Calculations on tetragonal CdAlS2F (P4/mmm, #123) with DFT (LDA) yield an elastic constant C33 of 256.4 GPa and an elastic constant C44 of 30.18 GPa.

Calculations on orthorhombic MgZn2S2Te (Imm2, #44) with MACE-MPA-0 (machine-learned potential) yield a lowest optical phonon at the zone centre (negative if imaginary) of 45.70 cm⁻¹.

With EAM (force field), we obtain for tetragonal PtCo2Al6 (P4/mmm, #123) (under 6 GPa pressure) (remark: doubtful: it relaxed to a cell whose proportions differ from the given one's by over 8%) a volume of 16.0 Å³ per atom.

With DFT (PBEsol), we obtain for AlBN2 (P3m1) (-3.6% biaxial strain in the (0001) plane) a lattice constant a of 2.749 Å, a lattice constant c of 4.723 Å, a density of 3.536 g/cm³, a mean distance to the nearest neighbour of 1.620 Å, a shortest distance from Al to its first shell of neighbours of 1.771 Å and a longest distance from Al to its first shell of neighbours of 1.887 Å.

With DFT (PBE), we obtain for CsCl-type CoFe (biaxially strained by -2% in the (001) plane) (remark: without LO-TO splitting) a top optical phonon of 248 cm⁻¹.

Calculations on Ca2MgH4P2O10 (P-1) (+1% biaxial strain in the (001) plane) with PBE0@PBE yield a computed band gap of 8.20 eV.

With DFT (PBE), we obtain for orthorhombic YScAl2N4 (Pmm2, #25) a hole mass (harmonic mean over directions) of 0.426 m_e.

With DFT (r2SCAN), we obtain for orthorhombic FeTaO4 (iron(III) tantalate) (Cmm2, #35) (remark: not the ground state) a net moment of 0.83 μB per atom.

With DFT (LDA), we obtain for CsCl-type TmMg a density of states within about 0.2 eV of the Fermi level of 5.470 states/eV per atom, a mean Fermi velocity of 0.653 10⁵ m/s, a spin polarisation near the Fermi level of -85.11 % and a largest spin moment on one atom of 1.205 μB.

With GFN1-xTB (tight binding), we obtain for SiGe (P63/mmc) a volume of 18.6 Å³ per atom.

Calculations on orthorhombic MgZnO2 (Pmn21, #31) with DFT (PBEsol) (remark: without LO-TO splitting) yield a top optical phonon of 584 cm⁻¹.

With SevenNet-0 (machine-learned potential), we obtain for 10H-zinc sulfide (+2.4% strain along the [0001] axis, no transverse cell relaxation) an energy relative to the unstrained cell of 4.487 meV/atom and a uniaxial stress, positive in tension of 2.920 GPa.

Calculations on orthorhombic Pb2BiNbO6 (Pmm2, #25) with DFT (PBE) yield a hole mass (harmonic mean over directions) of 1.347 m_e.

With revPBE, we obtain for monoclinic Ni3AuCu2Sn2 (Pm, #6) (biaxially strained by +2.4% in the (001) plane) a volume of 15.3 Å³ per atom.

Calculations on chalcopyrite copper indium diselenide (I-42d, #122) with PET-OMat-S (machine-learned potential) yield an energy of formation of -0.44 eV per atom. Experimentally, it has a formation enthalpy of -200 kJ/mol.

With PBE0@PBE, we obtain for rhombohedral Li2NbBiO6 (R-3, #148) (+0.75% [0001] uniaxial strain) a computed band gap of 3.65 eV.

With vdW-DF-C09, we obtain for rhombohedral PbCdSSe (R3m, #160) (biaxially strained by +1.5% in the (0001) plane) a hole mass (harmonic mean over directions) of 0.524 m_e, an energy relative to the unstrained cell of 3.501 meV/atom and a mean in-plane stress, positive in tension of 1.493 GPa.

With DFT (r2SCAN), we obtain for Zr2HfSnTe8 (P2/m) a density of states within about 0.4 eV of the Fermi level of 0.363 states/eV per atom.

With MACE-MPA-0 (machine-learned potential), we obtain for tetragonal Ta2O5 (tantalum pentoxide) (I4/mmm, #139) (under 10 GPa pressure) a volume of 17.7 Å³ per atom. Experimentally, Ta2O5 (Pmmm) at ambient pressure has a volume of 12.73 Å³/atom (diffraction).

With DFT (LDA), we obtain for tetragonal In3GaAs2Bi2 (P-4m2, #115) a computed band gap of 0.00 eV.

With GFN1-xTB (tight binding), we obtain for monoclinic TaWMo2Se8 (Cm, #8) (+2.25% [010] uniaxial strain) a density of states within about 0.4 eV of the Fermi level of 0.311 states/eV per atom, an energy relative to the unstrained cell of 4.291 meV/atom and a uniaxial stress, positive in tension of 3.001 GPa.

With DFT (r2SCAN), we obtain for cubic Y3InN4 (Pm-3m, #221) an energy of formation of -1.44 eV per atom.

Calculations on orthorhombic MgSiO3 (magnesium metasilicate) (Ibam, #72) with revPBE yield a hole mass (harmonic mean over directions) of 2.289 m_e.

With PET-OMat-S (machine-learned potential), we obtain for FeB-type TiSi (Pnma) a volume of 14.9 Å³ per atom.